First-principles data

At the SevenNet-l3i5 (machine-learned potential) level, Y2SbO2 in I4/mmm shows a lowest optical phonon at the zone centre (negative if imaginary) of 62.85 cm⁻¹.
At the DFT-PBEsol level, NiAuAgIn in I-4m2, no. 119 (remark: doubtful: differences from other cells or methods may come from unequal k-meshes, smearings or other settings; without LO-TO splitting) shows a top optical phonon of 177 cm⁻¹.
According to PET-OMat-S+D3(BJ) (machine-learned potential), wurtzite aluminum nitride has a volume of 10.4 Å³ per atom. In experiments on it, the volume is 10.43 Å³/atom (diffraction).
At the TM level, ordered MgS0.25Se0.75 in Amm2, no. 38 shows a volume of 25.0 Å³ per atom.
At the DFT-r2SCAN level, Nb4Mo3Ru in Pmmm, no. 47 shows a lattice constant a of 3.196 Å, a lattice constant b of 4.533 Å, a lattice constant c of 9.081 Å, a density of 9.601 g/cm³ and a mean distance to the nearest neighbour of 2.760 Å.
At the PET-OMAD-S (machine-learned potential) level, ordered Cd0.5Hg0.5S in I-42d, no. 122 shows a mean lattice thermal conductivity at 300 K of 1.466 W/(m K), a lattice thermal conductivity across the c axis at 300 K of 1.458 W/(m K), a lattice thermal conductivity along the c axis at 300 K of 1.480 W/(m K) and a mean lattice thermal conductivity at 300 K with a single isotope of each element of 1.474 W/(m K).
According to AM05, CaYLiS3 in C2/m, no. 12 has a theoretical smallest direct gap of 1.722 eV.
At the DFT-PBEsol level, In3Ga3Sb2P4 in Cm, no. 8 ((001) plane strained biaxially by -1.6%) shows a volume of 24.7 Å³ per atom.
According to DFT-PBEsol, CuIn2 in R-3m, no. 166 has a density of states within about 0.2 eV of the Fermi level of 0.407 states/eV per atom and a mean Fermi velocity of 11.59 10⁵ m/s.
According to DFT-HSE06, SrZnNCl in Cm, no. 8 has a theoretical band gap of 2.52 eV.
At the DFT-r2SCAN level, Ga2AlPSb2 in P3m1, no. 156 ((10-10) plane strained biaxially by +2%, remaining dimensions unchanged) shows a lowest optical phonon at the zone centre (negative if imaginary) of 49.36 cm⁻¹.
According to DFT (LDA), Rh3Al2In in P4/mmm has a density of states within about 0.2 eV of the Fermi level of 0.293 states/eV per atom.
At the DFT-PBEsol level, ZrNi4Ga in F-43m, no. 216 shows a volume of 12.6 Å³ per atom.
According to DFT-PBEsol, WC-type NbN in P-6m2 (remark: without LO-TO splitting) has a top optical phonon of 548 cm⁻¹.
At the DFT-HSE06 level, CoSn2I6 in C2/m, no. 12 (in the unit cell of CoPb2I6) shows a net moment of 0.33 μB per atom.
According to DFT-PBEsol, Pb6ZnS2Se5 in R3m has a theoretical band gap of 0.56 eV.
At the rVV10 level, CaPdZnGe in R3m, no. 160 shows an energy of formation of -0.51 eV per atom.
At the DFT-PBEsol level, MgHg5Se4Te2 in P3m1, no. 156 (in the unit cell of MgCd5Se4Te2) shows a lowest optical phonon at the zone centre (negative if imaginary) of 13.88 cm⁻¹.
At the DFT-HSE06 level, Li2Ba2ZrS5 in C2/m, no. 12 shows a theoretical smallest direct gap of 2.221 eV.
According to SevenNet-l3i5 (machine-learned potential), AgGaSTe in I212121, no. 24 has a shear modulus (Hill average) of 12.60 GPa, a Young's modulus (Hill average) of 34.55 GPa, a highest zone-centre vibration of the computed cell of 290.8 cm⁻¹, a Poisson's ratio (Hill average) of 0.371, a longitudinal speed of sound in a polycrystal of 3.425 km/s and a transverse speed of sound in a polycrystal of 1.551 km/s.
According to DFT-PBEsol, Ba2CaSe3 in P-3m1, no. 164 (remark: without LO-TO splitting) has a top optical phonon of 213 cm⁻¹.
According to DFT-r2SCAN, Sc2ZrPdPt2 in C2/c has a lowest optical phonon at the zone centre (negative if imaginary) of -53.84 cm⁻¹.
At the PET-OMat-S (machine-learned potential) level, W2Co3Al in Cmmm shows a volume of 12.7 Å³ per atom.
At the DFT-PBEsol level, tetragonal magnesium fluoride (strained +4.5% in shear between [001] and [110]) (remark: without LO-TO splitting) shows a top optical phonon of 508 cm⁻¹. Experiment gives unstrained MgF2 (P42/mnm) a highest zone-centre phonon of 515 cm⁻¹ (polarized Raman scattering at room temperature).